Calculations on Li2CaMgBr4Cl2 in #1 (+2% uniaxial strain along [010]) with M11 yield a calculated bandgap of 10.6 eV.
Calculations on K2Li4LaAcAs4 in #12 with HSEsol+SOC yield a calculated bandgap of 1.4 eV.
With MS-B86bl, we obtain for Cs3KRb2Au3Br3 in #8 (on the lattice of Cs3KRb2Au3Cl3) a calculated bandgap of 3.4 eV.
Calculations on BeZn2S3 in #156 (at 1 GPa) with GW (G0W0 from HSE06) yield a calculated bandgap of 4.6 eV.
Calculations on ordered Sr2Si0.5Ge0.5O4 in #22 (+2.25% shear strain between [100] and [001]) with HSE06 yield a calculated bandgap of 5.3 eV.
With PBEsol, we obtain for Mg2Ti2Pd in #139 a calculated bandgap of 0.0 eV.
Calculations on GaAlN2 in I-42d with MS-B86bl yield a calculated bandgap of 3.0 eV.
Calculations on NbRhNi2 in #123 with r²SCAN yield a calculated bandgap of 0.0 eV.
Calculations on TiPtS3Se in #156 with PBEsol+DMFT yield a calculated bandgap of 0.0 eV.
Calculations on Mg2Zn3Te5 in I4/mmm with HSE06 yield a calculated bandgap of 0.0 eV.
With HSEsol, we obtain for BePbSb2 in #122 a calculated bandgap of 0.0 eV.
With HISS, we obtain for fcc Ir (+1.6% uniaxial strain along [110], other dimensions held) a calculated bandgap of 0.0 eV. Experimentally, unstrained Ir (Fm-3m) has a band gap of 0 eV (a metal, no gap).
Calculations on Cs2K2BeBi2 in #166 with HSE06 yield a calculated bandgap of 1.0 eV.
With HISS, we obtain for GeBr2 in #19 a calculated bandgap of 2.6 eV.
Calculations on Ti5WIn2 in #139 with r²SCAN+SOC yield a calculated bandgap of 0.0 eV.
Calculations on Ta4Nb3 in #191 (-2.4% biaxial strain in the (0001) plane) with PBEsol yield a calculated bandgap of 0.0 eV.
With HSE06, we obtain for SnGeO4 in Pmn21 a calculated bandgap of 3.0 eV.
With PBEsol+DMFT, we obtain for LiSrCuCl5F in P1 a calculated bandgap of 0.0 eV.
With LDA, we obtain for ordered PbSnSeS0.5Te0.5 in #8 a calculated bandgap of 0.2 eV.
Calculations on Li2H6PtO6 in #147 with HSE06+D3 yield a calculated bandgap of 4.6 eV.
Calculations on LaAu2ZnSi in I-4m2 with PBEsol yield a calculated bandgap of 0.0 eV.
With DD-RSH-CAM, we obtain for ScCuOS in #129 (at 5 GPa) a calculated bandgap of 3.4 eV.
With HISS, we obtain for Ir4P4Te3S in R3 (+1.5% biaxial strain in the (0001) plane) a calculated bandgap of 2.1 eV.
With PBEsol, we obtain for ZnNbF6 in P312 (at 15 GPa) a calculated bandgap of 0.0 eV.
Calculations on La2Se3 in #167 with MS2 yield a calculated bandgap of 2.6 eV. Experimentally, La2Se3 (I-43d) has a band gap of 2.3 eV.
Calculations on ordered Ag2ZnIn0.5Ga0.5 in #65 (-0.75% uniaxial strain along [001]) with PBEsol yield a calculated bandgap of 0.0 eV.
With r²SCAN, we obtain for ordered Cs0.5Na0.5AgTe in #164 a calculated bandgap of 1.0 eV.
With LDA, we obtain for MgScCu2 in Fm-3m a calculated bandgap of 0.0 eV.
Calculations on ZrGaSi in #187 with HISS yield a calculated bandgap of 0.0 eV.
Calculations on Lu2N in #166 (on the lattice of Y2N) with vdW-DF-cx yield a calculated bandgap of 0.0 eV.
With HSE06, we obtain for FePt2Ni in #65 a calculated bandgap of 0.0 eV.
With GW (G0W0 from HSE06), we obtain for B3P2N in #156 a calculated bandgap of 1.6 eV.